Simulation summary

3C-gallium(III) phosphide / GGA-PBEsol / Voigt–Reuss–Hill shear modulus: 53.18 GPa / modulus of elasticity (Hill average): 131.9 GPa / elastic stiffness coefficient c11: 134.3 GPa / elastic stiffness coefficient c12: 59.98 GPa / elastic stiffness coefficient c44: 67.62 GPa / Hill-averaged Poisson ratio: 0.240 [experimental value: shear modulus = 56.5 GPa, Young's modulus = 140 GPa, C11 = 142 GPa (cubic, single crystal, 298 K), C12 = 62.5 GPa (cubic, single crystal), C44 = 70.33 GPa (single crystal, 300 K), Poisson's ratio = 0.244 (isotropic average of measured elastic constants)]